DFT results

1. InGaAlP₃ (P3m1): PET-MAD-S 1.6 (machine-learned potential) B0 74 GPa
2. Ba₃ZrSn₂O₉ (Cmmm): MACE-MPA-0 (machine-learned potential) B0 136 GPa
3. Hf₄PtZn (C2/m): SevenNet-0 (machine-learned potential) B0 124 GPa
4. Pd2Pt3 (I4/mmm): EAM (force field) B0 257 GPa
5. ordered GaP₀.₆As₀.₄ (Imm2), lattice parameters set to In₅P₃As₂ values: GFN1-xTB (tight binding) B0 28 GPa
6. rock-salt CsH (Fm-3m): rev-vdW-DF2 B0 10 GPa [expt.: bulk modulus 8 GPa (NaCl structure)]
7. Nb₃WPd₄Si₄ (Pm): MACE-MPA-0 (machine-learned potential) B0 218 GPa
8. Cd₃SSeTe (P3m1): PET-OMat-S (machine-learned potential) B0 42 GPa
9. Heusler LiAg2In (Fm-3m): DFT-r2SCAN B0 70 GPa
10. CdPbO₃ (Pm3̄m): MACE-MPA-0 (machine-learned potential) B0 97 GPa
11. In₅C₃N (P6₃mc): PET-OMat-S (machine-learned potential) B0 94 GPa
12. Hg₃S₂Se (Cc): MACE-MPA-0 (machine-learned potential) B0 45 GPa
13. Al2AsSb (P4/mmm), on the lattice of Al2PSb: DFT-PBEsol B0 95 GPa
14. TiMoCo₃Al₃ (R3̄m): MACE-MPA-0 (machine-learned potential) B0 146 GPa
15. In₂GaAlAs₄ (P4̄2m), lattice parameters set to In₂GaAlSb₄ values: DFT-PBE B0 15 GPa
16. TaNb₅C₃N₃ (Cm): SevenNet-0 (machine-learned potential) B0 296 GPa
17. IrCu₃ (R3̄m): SevenNet-0 (machine-learned potential) B0 169 GPa
18. t-selenium: optB88-vdW (remark: doubtful: it relaxed to a cell whose proportions differ from the given one's by over 8%) B0 31 GPa [expt.: bulk modulus 9.1 GPa (hexagonal, 298 K)]
19. Ga₃P₂As (Imm2): PET-OMat-S+D3(BJ) (machine-learned potential) B0 76 GPa
20. magnesium telluride (Fm3̄m): PBE+D4 B0 49 GPa
21. cubic BaTiO3 (Pm-3m): DFT-PBEsol B0 180 GPa [expt.: bulk modulus 200 GPa (cubic perovskite)]
22. Mg4SSeTe2 (P4/mmm): SevenNet-l3i5 (machine-learned potential) B0 51 GPa
23. NiAl₅ (P4/mmm): MACE-MPA-0 (machine-learned potential) B0 100 GPa
24. scandium nitride (Fm3̄m), lattice parameters set to InN values: DFT (LDA) B0 130 GPa [expt.: ScN (Fm-3m): bulk modulus 221 GPa (powder, synchrotron XRD in a diamond anvil cell to 53.9 GPa)]